At the PBEsol level, tetragonal In2CdGeAs4 (space group I-42m) shows a calculated band gap of 0.00 eV.
At the revM11 level, tetragonal SnCs2Br4I2 (space group I4/mmm) shows a calculated band gap of 6.12 eV. In experiments on SnCs2Br4I2 (alloy, Fm-3m), the optical gap is 1.63 eV (film, UV-vis-NIR absorption edge).
At the HSE06 level, Te (space group Pm-3m) (at 4.5 GPa) shows a calculated band gap of 0.00 eV. Experiment gives Te (P3121) at ambient pressure a band gap of 0.33 eV.
At the HSE12 level, cubic TiRuCu4 intermetallic (space group F-43m) (in the unit cell of TiAgCu4) shows a calculated band gap of 0.00 eV.
At the HSE06 level, monoclinic Al2Ag2TeSe3 (space group Pm) shows a calculated band gap of 0.78 eV.
According to HSE12s, tetragonal Ta3In intermetallic (space group P4/mmm) (under uniaxial strain of +2.4% in the [001] direction, other dimensions fixed) has a calculated band gap of 0.00 eV.
According to HSE06, InAl3P3As (space group Pm) has a calculated band gap of 2.09 eV.
At the HSE06 level, triclinic Sc2TeSe3 (space group P1) ((010) biaxial strain, ε = -1.5%) shows a calculated band gap of 0.77 eV.
At the DD-PBE0 level, rhombohedral ScCdAsS (space group R3m) shows a calculated band gap of 2.27 eV.
According to vdW-DF-cx, Mg2ZnCdPt2O8 (space group Imm2) has a calculated band gap of 0.95 eV.
According to LDA, orthorhombic HgAt2 (space group Cmc2_1) has a calculated band gap of 0.32 eV.
According to HSEsol, cubic NbCuCo4 intermetallic (space group F-43m) has a calculated band gap of 0.00 eV.
According to PBEsol, PbSnSSe (space group R3m) (remark: doubtful: the gap is so narrow that the bands may be crossed or inverted) has a calculated band gap of 0.11 eV.
At the HSE06 level, orthorhombic calcium gallium oxide CaGa2O4 (space group Cmcm) (in the unit cell of CaIn2O4) shows a calculated band gap of 2.78 eV.
At the r²SCAN+D3(BJ)-ATM level, monoclinic Ga2SeTe2 (space group Cc) (ε_biax = -1.5% in the (010) plane, all other strains zero) shows a calculated band gap of 1.44 eV. When unstrained Ga2SeTe2 (defect zincblende with ordered vacancy planes, F-43m) is measured, the band gap is 1.22 eV (optical transmission and reflectance).
At the r²SCAN+D3(BJ)+SOC level, monoclinic scandium zirconium phosphide ScZrP2 (space group C2/m) shows a calculated band gap of 0.00 eV.
According to GFN1-xTB (tight binding), trigonal GeSi2 (space group P-3m1) (ε_biax = +3% in the (0001) plane, all other strains zero) has a calculated band gap of 0.50 eV.
At the evGW0@PBEsol level, rhombohedral indium oxide In2O3 (space group R-3) (strained +2.25% in shear between [11-20] and [1-100]) shows a calculated band gap of 2.46 eV. In the lab, unstrained In2O3 (phase not stated) shows an optical gap of 3.7 eV (direct).
According to DD-RSH-CAM, tetragonal Ca4Li2PNSe2 (space group I4/mmm) has a calculated band gap of 2.39 eV.
At the AM05 level, ScSeCl (space group F-43m) shows a calculated band gap of 1.36 eV.
At the r²SCAN level, ZrPtPdZn (space group F-43m) shows a calculated band gap of 0.00 eV.
According to HSE06, WRu3Al2 (space group P4/mmm) (+2% biaxial strain in the (100) plane, other dimensions held) has a calculated band gap of 0.00 eV.
According to HISS, rhombohedral tantalum selenide TaSe2 (space group R-3m) ((0001) biaxial strain, ε = +3%) has a calculated band gap of 0.00 eV. When unstrained TaSe2 (P63/mmc) is measured, the band gap is 0 eV (a metal, no gap).
According to HSE06, monoclinic lithium oxide LiO (space group C2/m) (P = 6 GPa) has a calculated band gap of 5.14 eV. As measured, LiO (P63/mmc) at ambient pressure has an optical gap of 3.0 eV (powder, 295 K, UV/Vis diffuse reflectance).